Simulation summary

According to PBE, MoCrO4 (molybdenum chromium oxide) (Cmm2) has an electronic DOS in a window of about ±0.4 eV centered on the Fermi energy of 0.283 states/eV per atom and a highest spin magnetic moment among all atomic sites of 2.537 Bohr magnetons.
At the r2SCAN level, HfZrTi4N6 (C2/m) (+1.6% uniaxial strain along [001]) shows an electronic DOS in a window of about ±0.4 eV centered on the Fermi energy of 0.376 states/eV per atom, a strain energy Es of 3.309 meV per atom and a longitudinal stress in uniaxial tension (+) or compression (−) of 6.422 GPa.
At the r2SCAN+SOC level, Hf3AlC2 MAX phase (P63/mmc) shows an electronic DOS in a window of about ±0.4 eV centered on the Fermi energy of 0.227 states/eV per atom.
According to r2SCAN, TeSO6 (I4/mmm) (at 7.5 GPa) (remark: doubtful: the average over energy may be far from the value at the Fermi level itself, and can even change the other way) has an electronic DOS in a window of about ±0.4 eV centered on the Fermi energy of 0.230 states/eV per atom.
At the RPBE level, the Ta-Al compound TaAl5 (P6322) (remark: doubtful) shows an electronic DOS in a window of about ±0.4 eV centered on the Fermi energy of 0.475 states/eV per atom.
At the r2SCAN+D3(BJ) level, orthorhombic WTe2 shows an electronic DOS in a window of about ±0.4 eV centered on the Fermi energy of 0.245 states/eV per atom.
At the PBEsol level, the Mn-Ga compound MnGa4 (Im-3m) (+3% strain applied along the [111] axis) shows an electronic DOS in a window of about ±0.4 eV centered on the Fermi energy of 0.372 states/eV per atom and a highest spin magnetic moment among all atomic sites of 1.274 Bohr magnetons. Measurements on unstrained MnGa4 (cubic PtHg4 type, Im-3m) find an ordered moment of 0.8 μB (for Mn, 1.5 K, neutron powder diffraction).
At the r2SCAN level, the Pt-Ni compound Pt3Ni4 (Cm) (spin-polarized, FM) shows an electronic DOS in a window of about ±0.4 eV centered on the Fermi energy of 1.103 states/eV per atom, a spin polarisation of the electronic states near the Fermi level of -66.63 % and a highest spin magnetic moment among all atomic sites of 0.944 Bohr magnetons.
At the r2SCAN level, ordered GeS0.8Se1.2 (P-3m1) (biaxially strained by +1.2% in the (0001) plane) shows an electronic DOS in a window of about ±0.4 eV centered on the Fermi energy of 0.167 states/eV per atom.
According to LDA, Ti4V3N7 (titanium vanadium nitride) (C2/m) (+2% strain applied along the [100] axis) has an electronic DOS in a window of about ±0.4 eV centered on the Fermi energy of 0.508 states/eV per atom, a strain energy Es of 4.778 meV per atom and a longitudinal stress in uniaxial tension (+) or compression (−) of 8.214 GPa.
According to revPBE, NiCuIn (P3m1) (at 5 GPa) has an electronic DOS in a window of about ±0.4 eV centered on the Fermi energy of 0.488 states/eV per atom.
At the optB88-vdW level, Re2Nb2Se7Te (Pm) (biaxially strained by -3% in the (001) plane) shows an electronic DOS in a window of about ±0.4 eV centered on the Fermi energy of 0.515 states/eV per atom.